Benchmark for Cs3Cr2Cl9 (P63/mmc)

Volume: measured: 28.85 Å³/atom (diffraction); 28.91 Å³/atom (diffraction) | calculated: r²SCAN+U+rVV10 28.07 Å³/atom